Simulation summary

Calculations on Sc2InN3 (P-3m1) (at 4 GPa) with LDA (VWN) yield a calculated band gap Eg of 0.9 eV.
With r2SCAN, we obtain for 3R-CuAlO2 a calculated band gap Eg of 2.2 eV.
With revM06, we obtain for NaAlTe2 (I-42d) (fixed AgAlTe2 cell) a calculated band gap Eg of 4.7 eV.
Calculations on Cs4Pt2S2TeSe (Cm) (at 2 GPa) with DD-PBE0 yield a calculated band gap Eg of 2.2 eV.
Calculations on CsO (Cmce) (+0.75% uniaxial strain along [010]) with PBEsol yield a cell volume per atom of 25 Å³ per atom. Experimentally, unstrained CsO (Immm) has a volume of 26.11 Å³/atom (diffraction).
With PBEsol, we obtain for BiGaF6 (R-3) a cell volume per atom of 15 Å³ per atom.
Calculations on Mg2CaBN3 (P6_3/mmc) (-1.5% isotropic strain within the (0001) plane) with r2SCAN (remark: doubtful: the gap is so narrow that the bands may be crossed or inverted) yield a calculated minimum direct energy gap of 1.282 eV.
With HSE06, we obtain for ordered In0.6Al0.4N (R3m) a cell volume per atom of 13 Å³ per atom.
Calculations on K2GeF2Cl4 (I4/mmm) with r2SCAN yield a calculated band gap Eg of 3.6 eV.
With r2SCAN, we obtain for CdSnZn2Te4 (I-4) a formation energy from the elements of -0.4 eV atom⁻¹.
Calculations on ZrNbAs (P4/nmm) with PBEsol yield a D(E) averaged from about 0.2 eV below to about 0.2 eV above EF of 0.599 states/eV per atom, a polarization-averaged intraband plasma energy of 4.225 eV, a ħω_p,ab of 4.617 eV, a Drude plasma energy ħω_p along the c axis of 3.303 eV, a product of resistivity and electron mean free path, averaged over directions of 13.55 10⁻¹⁶ Ω m² and an ab-plane ρ × λ of 12.10 10⁻¹⁶ Ω m².
With r2SCAN, we obtain for Ba3Pd3Zn3GaSi2 (Cm) a cell volume per atom of 24 Å³ per atom.
Calculations on HfTi2Rh2NiAl3 (Amm2) with MACE-MPA-0 (machine-learned potential) yield a Hill-averaged shear modulus GH of 60.13 GPa, an aggregate Young's modulus Y (VRH) of 159.4 GPa, a ν_VRH of 0.326, a speed of sound (longitudinal, polycrystalline) of 5.596 km/s, a polycrystalline shear wave velocity of 2.844 km/s and a θD^el of 381.6 K.
With LDA, we obtain for Ag2CdGeSe3Te (Cm) a cell volume per atom of 26 Å³ per atom.
Calculations on FeRhNi (I4mm) with PBEsol (remark: without LO-TO splitting) yield a highest phonon wavenumber at q = 0 (without LO–TO splitting) of 282 cm⁻¹.
With HSE06, we obtain for Li6PO5I (F-43m) (remark: doubtful: it includes the strain energy of another functional's geometry) a formation energy from the elements of -2.2 eV atom⁻¹.
Calculations on Na2CdZrO4 (I-4) with PBEsol yield a lowest zone-center optical phonon frequency (negative if imaginary) of 119.5 cm⁻¹, an average high-frequency dielectric constant of 3.339, a polarization-averaged long-wavelength refractive index of 1.827 and a birefringence (ne − no) of 0.066.
With HSE06, we obtain for D022 NbAl3 (I4/mmm) (-2.4% biaxial strain in the (110) plane, other dimensions held) (remark: without LO-TO splitting) a highest phonon wavenumber at q = 0 (without LO–TO splitting) of 409 cm⁻¹.
Calculations on VMo (Fd-3m) with HSE03 yield a calculated band gap Eg of 0.0 eV.
Calculations on SrRh4P3 (P4/mmm) with PET-MAD-S 1.6 (machine-learned potential) (remark: without LO-TO splitting) yield a highest phonon wavenumber at q = 0 (without LO–TO splitting) of 396 cm⁻¹.
Calculations on cubic SnTe with r2SCAN yield a cell volume per atom of 32 Å³ per atom. Experimentally, SnTe (Fm-3m) has a volume of 31.45 Å³/atom (diffraction).
Calculations on Pd3Cu (Pm-3m) with MACE-MPA-0 (machine-learned potential) yield a lowest zone-center optical phonon frequency (negative if imaginary) of 132.1 cm⁻¹.
With HSE06, we obtain for Sc3S2 (R-3m) a C33 of 158.1 GPa, a C44 of 60.46 GPa, a ν_VRH of 0.243, a speed of sound (longitudinal, polycrystalline) of 6.992 km/s, a polycrystalline shear wave velocity of 4.074 km/s and a θD^el of 500.7 K.
Calculations on BaBi2O4 (C2/m) (at 6 GPa) with rVV10 yield a lowest zone-center optical phonon frequency (negative if imaginary) of 43.96 cm⁻¹.
With r2SCAN, we obtain for Te (P3_121) (at 1.5 GPa) (remark: without LO-TO splitting) a highest phonon wavenumber at q = 0 (without LO–TO splitting) of 137 cm⁻¹. Measurements on Te (P3221) at ambient pressure find a highest zone-centre phonon of 141 cm⁻¹ (Raman at room temperature).
Calculations on CaHfF6 (Fm-3m) with LDA yield an average high-frequency dielectric constant of 1.962, a polarization-averaged long-wavelength refractive index of 1.401 and a birefringence (ne − no) of 0.000.
With HSE06, we obtain for HfZrIn (I4mm) a calculated band gap Eg of 0.0 eV.
With r2SCAN, we obtain for ordered Cd0.5Zn0.5Te (P3m1) a D_calc of 5.644 g/cm^3, a nearest-neighbor distance averaged over all atoms of 2.701 Å, a length of lattice vector a of 4.460 Å, a lattice parameter c of 7.394 Å and a shortest interatomic distance involving Cd of 2.799 Å.
Calculations on TiPtCu2 (P4/mmm) with BLYP yield a cell volume per atom of 15 Å³ per atom.
Calculations on Sc2VZn (P4/mmm) with r2SCAN (remark: not the ground state; doubtful) yield a cell volume per atom of 18 Å³ per atom.
Calculations on SrPdCl4 (I4/mcm) with PBEsol yield a θD^el of 221.1 K.
With GW (G₀W₀@HSE06), we obtain for AlB2N3 (I-4m2) a calculated minimum direct energy gap of 5.600 eV.